DFT results

When Na2BaSrAs2 (P-4m2) is calculated with DFT-PBEsol, the Debye temperature from elastic constants is 203.5 K.

When intermetallic TaRuNiCu (I-4m2, no. 119) is calculated with DFT-r2SCAN, the basal-plane ρ_e-ph at 300 K is 23.57 micro-ohm cm, the phonon-limited electrical resistivity ρ_c at 300 K is 11.71 micro-ohm cm, the e-ph coupling constant is 0.359 and the mean free path l_e of conduction electrons at 300 K is 6.601 nm.

When Al5Sb3Te3 (Pmm2, no. 25) is calculated with rMS-RPBEl, the ΔE_f is -0.30 eV per atom.

When intermetallic Ta5Fe (P4/mmm, no. 123) ((100) biaxial strain, ε = -1.2%) is calculated with DFT-PBEsol (remark: without LO-TO splitting), the highest optical phonon frequency at Γ is 233 1/cm.

We ran DFT-PBEsol on Ruddlesden-Popper barium orthostannate and found that its lowest optical-branch frequency at the BZ center (negative for an imaginary mode) is 86.31 1/cm, its mean κ_lat (T = 300 K) is 4.336 W/m-K, its lattice thermal conductivity perpendicular to the c axis at 300 K is 4.647 W/m-K, its κ_ph ∥ c at 300 K is 3.714 W/m-K and its mean κ_lat of the monoisotopic crystal at T = 300 K is 4.354 W/m-K.

When BeZn4STe4 (I-4) is calculated with r²SCAN+D3(BJ), the lowest optical-branch frequency at the BZ center (negative for an imaginary mode) is 69.78 1/cm, the average ε_∞ is 7.248, the zero-frequency electronic refractive index (directional average) is 2.692 and the double refraction (n_e − n_o) is 0.013.

We ran DFT-r2SCAN on BaSrAg4 (Immm) and found that its lowest optical-branch frequency at the BZ center (negative for an imaginary mode) is 17.09 1/cm.

When Nb4Ni (Fmmm) (at 4 GPa) is calculated with DFT-r2SCAN, the longest Ni–neighbour distance in the first coordination sphere is 2.881 Å and the volumetric strain is -2.094 %.

We ran r²SCAN+rVV10 on intermetallic InAuCu2Sn8 (I4/mmm, no. 139) and found that its ΔE_f is 0.08 eV per atom.

We ran TM on Pt4S2Se5Te (P3m1, no. 156) (remark: doubtful: it includes the strain energy of another functional's geometry) and found that its ΔE_f is -0.34 eV per atom.

We ran r²SCAN+rVV10 on calcium manganese bromide (CaMnBr6) (C2, no. 5) and found that its avg. NN distance (Br) is 2.461 Å.

We ran DFT-HSE06 on intermetallic Ni5Al3 (Cmmm, no. 65) (under biaxial strain of +2% in the (100) plane, other dimensions fixed) and found that its theoretical E_gap is 0.00 eV.

When cesium lithium phosphide (CsLi2P) (R-3m, no. 166) is calculated with PBEsol+D3(BJ), the electron effective mass m* is 0.25 m_0.

We ran DFT-PBEsol on magnesium zinc sulfide (Mg4ZnS5) (R3m, no. 160) and found that its lowest optical-branch frequency at the BZ center (negative for an imaginary mode) is 43.40 1/cm.

When BaSrSbCl (R3m, no. 160) is calculated with PBEsol+D3(BJ), the electron effective mass m* is 0.35 m_0.

We ran DFT-PBEsol on RbBeCl3 (Cmc21) (+0.8% uniaxial strain along [001]) and found that its lowest optical-branch frequency at the BZ center (negative for an imaginary mode) is 33.95 1/cm, its average ε_∞ is 2.555 and its zero-frequency electronic refractive index (directional average) is 1.598.

When Pb3SSe2 (P-3m1, no. 164) is calculated with DFT-PBEsol (remark: without LO-TO splitting), the highest optical phonon frequency at Γ is 200 1/cm.

When hafnium zirconium tin sulfide (HfZrSn2S8) (C2/m, no. 12) is calculated with DFT-HSE06, the theoretical lowest direct band-gap energy E_dir is 1.205 eV.

We ran DFT-r2SCAN on La2O (Cmc21) and found that its V/N is 26.0 A^3/atom.

When BiSbP2S2 (P1) is calculated with r²SCAN+D3(BJ), the V/N is 26.7 A^3/atom.

When GeCu2O4 (Fddd, no. 70) ((110) biaxial strain, ε = +1%) is calculated with DFT-HSE06, the theoretical lowest direct band-gap energy E_dir is 3.732 eV, the maximum atom-resolved spin moment is 0.761 μ_B, the energy difference ΔE with respect to the unstrained lattice is 1.101 meV per atom and the half-trace of the in-plane stress tensor (compression negative) is 1.600 GPa. When unstrained GeCu2O4 (I41/amd) is measured, the ordered moment is 0.89 μB (for Cu, 2 K, neutron powder diffraction).

When thulium silver selenide (TmAgSe2) (P-42_1m, no. 113) is calculated with DFT-r2SCAN, the V/N is 24.1 A^3/atom.

We ran r²SCAN+D3(BJ) on SnGeAs2Se2 (Pnna, no. 52) and found that its V/N is 27.7 A^3/atom.

When Nb2V2CN3 (P3m1, no. 156) is calculated with r²SCAN+SOC, the ΔE_f is -0.92 eV per atom.